First-principles data

compound; space group; method; remark; calculated energy gap [eV]; observed
Cl6 Er1 Tb1; P-3; HSE; 4f levels left out; 5.2; -
Ac1 Ca1 O6 V2; Pmn21; r²SCAN; -; 0.0; -
α-zirconium nitride chloride; Pmmn; HSE; -; 2.9; ZrNCl (R-3m): band gap = 3.0 eV
F6 Na1 Tl1 Zn2; Pmc21; HSE; -; 5.0; -